DFT results

Calculations on a sheet of BiSb3SeTe5 in Cm (2 layers) with PET-OMAD-S+D3(BJ) (machine-learned potential) yield an energy of cleavage of 0.78 J m⁻².
With DFT (PBEsol), we obtain for a Co_V^{×} center in tetragonal intermetallic V2Co2Au in P4/mbm (30-atom simulation cell) a density of states within about 0.4 eV of the Fermi energy of 0.979 states/eV per atom, a spin polarisation near the Fermi level of -2.09 %, a M_tot per cell of 1.486 μ_B and a maximum spin magnetic moment on a single atom of 1.101 μ_B.
With DFT (r2SCAN), we obtain for a Te_Ni center in rhombohedral perovskite NiLaO3 (12.5% Te substitution) a unit-cell parameter a of 5.550 Å, a lattice constant c of 13.25 Å, a doped-site bond distance d_avg, averaged over the 6 nearest neighbours of 1.912 Å and a relative change in volume per atom of 4.629 %.
With hybrid DFT (HSE06), we obtain for monoclinic RuFeCa2Ba4Se12 in C2/m a calculated band gap of 1.21 eV.
With DFT (r2SCAN), we obtain for tetragonal Ba2VS4 (barium vanadium sulfide) in I4/mmm a unit-cell parameter a of 4.650 Å, a lattice constant c of 15.96 Å, a density of 4.367 g cm⁻³, a mean NN distance of 2.615 Å and a shortest interatomic distance of 2.325 Å.
With DFT (r2SCAN), we obtain for a V_Ge^{×} center (9-fold site) in orthorhombic Hf2TiNi4Ge4 (hafnium titanium nickel germanide) in Immm (33-atom simulation cell) an avg. 1NN radial relaxation around the defect (+ outward, − inward) of -0.272 Å and a largest displacement of a host atom of 1.895 Å.
With r2SCAN+SOC, we obtain for monoclinic RuRhFe2P4 (ruthenium rhodium iron phosphide) in Pm a total magnetic moment per atom of 0.01 μ_B/atom.
With r2SCAN+SOC, we obtain for orthorhombic Hf2MoPtSi2 (hafnium molybdenum platinum silicide) in Pmc21 a density of states within about 0.4 eV of the Fermi energy of 0.619 states/eV per atom.
With DFT (r2SCAN), we obtain for monoclinic Ga3In2P4As in Cm a calculated minimum direct energy gap of 1.252 eV.
Calculations on a (010) slab of orthorhombic CrIn2TeO8 in Cmmm (thickness t = 6.9 Å) with r2SCAN+rVV10 yield an ionization energy of 6.94 eV.
Calculations on tetragonal intermetallic Hf8Co4Cu3Rh in I4/mmm with DFT (PBEsol) yield a formation energy of -0.34 eV per atom.
With HSE06+BSE, we obtain for monoclinic Li2H6S3O in Cm a binding energy E_bind of the lowest momentum-direct exciton of 0.708 eV, a lowest bright exciton energy of 4.107 eV and a n_BSE(589 nm) of 1.964.
Calculations on orthorhombic Mn4Li8Br15Cl in Imm2 with PBEsol+DMFT yield a largest lasting magnetic moment of any d shell in the paramagnetic regime of 4.872 μ_B and a max. instantaneous d moment of 4.885 μ_B.
Calculations on the (10-10) surface of Mn2Ge in P63/mmc (10.7 Å film) with HISS (remark: doubtful) yield a WF of 4.06 eV.
With hybrid DFT (HSE06), we obtain for a (100) slab of tetragonal CuCa2O2Cl2 in I4/mmm (thickness t = 7.6 Å) (remark: doubtful: it includes the strain energy of another functional's geometry) a specific surface energy of 0.68 J m⁻².
With hybrid DFT (HSE06), we obtain for cubic HfSi (hafnium silicide) in Fm-3m a V/N of 18.9 Å^3/atom. Experimentally, HfSi (Pnma) has a volume of 16.97 Å³/atom (diffraction).